In experiments on PbTe (Fm-3m), the volume is 33.73 Å³/atom (diffraction). With PW91, we obtain for B1 PbTe a volume of 35.1 Å³ per atom.

With WC, we obtain for VBe₁₂ (#139) a magnetic moment of 0.03 μB per atom.

With GGA-PBEsol, we obtain for CoPt2Ni (Pmmm) a magnetic moment of 0.84 μB per atom.

Calculations on Mn₂SeTe (#115) (same cell size and shape as Cd₂SeTe) with GGA-PBEsol yield a magnetic moment of 2.50 μB per atom.

Experimentally, InP (F-43m) has a Vickers hardness of 4.2 GPa, a longitudinal speed of sound of 4.99 km/s, a transverse speed of sound of 3.1 km/s and a Debye temperature of 420 K (cubic, 300 K). With MACE-MPA-0 (machine-learned potential), we obtain for zinc-blende InP a Vickers hardness (empirical estimate) of 4.309 GPa, a longitudinal speed of sound in a polycrystal of 4.856 km/s, a transverse speed of sound in a polycrystal of 2.510 km/s and an elastic Debye temperature of 279.8 K.

Calculations on Ga₄PSb₂As (#6) with GGA-PBE yield a calculated band gap of 0.00 eV.

With GGA-PBE, we obtain for GaSc₄N₅ (#12) a static dielectric constant of 62.8.

With MACE-MPA-0+D3(BJ) (machine-learned potential), we obtain for Al₃Ga₂Sb₂As₃ (#8) a lowest optical phonon at the zone centre (negative if imaginary) of 53.21 cm⁻¹.

In the lab, Eu2O3 (Ia-3) shows a volume of 16.05 Å³/atom (diffraction). With PET-OMat-S (machine-learned potential), we obtain for A-type Eu₂O₃ a volume of 14.9 Å³ per atom.

Calculations on CdSnGe2O7 (C2) (+2% uniaxial strain along [100], other dimensions held) with LAK yield a hole mass (harmonic mean over directions) of 2.538 m_e.

Experimentally, unstrained ZnS (8-layer polytype, P63mc) has a volume of 19.71 Å³/atom (diffraction). With GGA-PBEsol, we obtain for ZnS (#156) (+2.4% [1-100] uniaxial strain) a volume of 19.4 Å³ per atom.

Calculations on WMoS₄ (#8) with PBE+D3(BJ) yield a mean distance from the Mo site to its 6 nearest neighbours of 2.404 Å.